* zinc-blende gallium arsenide [#216], +3.6% uniaxial strain along [111]: Tersoff (force field) (remark: without LO-TO splitting) top zone-centre optical mode 342 cm-1 [experiment: unstrained GaAs (F-43m): highest zone-centre phonon 268.2 cm⁻¹ (far-infrared ellipsometry)]
* V4GeTe8 [#216]: PBEsol (remark: without LO-TO splitting) top zone-centre optical mode 295 cm-1
* 3R-tantalum diselenide, at 4 GPa: rVV10 (remark: without LO-TO splitting) top zone-centre optical mode 246 cm-1
* RuGe [Pm-3m]: HSE06 (remark: without LO-TO splitting) top zone-centre optical mode 165 cm-1
* SbOCl2Br [#12]: PET-OMAD-S+D3(BJ) (machine-learned potential) (remark: without LO-TO splitting) top zone-centre optical mode 746 cm-1
* indium monosulfide (InS) [#166], -1% biaxial strain in the (0001) plane: r²SCAN+D3(BJ) (remark: without LO-TO splitting) top zone-centre optical mode 304 cm-1 [experiment: unstrained InS (Pnnm): highest zone-centre phonon 317.6 cm⁻¹ (single crystal, 300 K, Raman scattering)]
* Mn2Ga2Ge [#164]: SevenNet-0 (machine-learned potential) (remark: without LO-TO splitting) top zone-centre optical mode 233 cm-1
* CsRb3S2 [#115]: PET-OMat-S (machine-learned potential) (remark: without LO-TO splitting) top zone-centre optical mode 168 cm-1
* AuRhCu2 [#123]: PET-OMAD-S (machine-learned potential) (remark: doubtful: it relaxed to a cell whose proportions differ from the given one's by over 8%; without LO-TO splitting) top zone-centre optical mode 227 cm-1
* W2Mo3 [#139]: EAM (force field) (remark: without LO-TO splitting) top zone-centre optical mode 228 cm-1
* BeZn3S4 [#215]: PET-OMat-S (machine-learned potential) (remark: without LO-TO splitting) top zone-centre optical mode 482 cm-1
* PbSi5C4Ge2 [P3m1]: r2SCAN (remark: without LO-TO splitting) top zone-centre optical mode 836 cm-1
* TaPt [P4/mmm]: LDA (remark: without LO-TO splitting) top zone-centre optical mode 166 cm-1
* TiTaAu [P4/nmm]: SevenNet-0 (machine-learned potential) (remark: without LO-TO splitting) top zone-centre optical mode 224 cm-1
* YInTe2 [#38]: PET-MAD-S 1.6 (machine-learned potential) (remark: without LO-TO splitting) top zone-centre optical mode 168 cm-1
* ScCu4Cd [#216], on the lattice of ScCu4In: PET-OMAD-S (machine-learned potential) (remark: without LO-TO splitting) top zone-centre optical mode 299 cm-1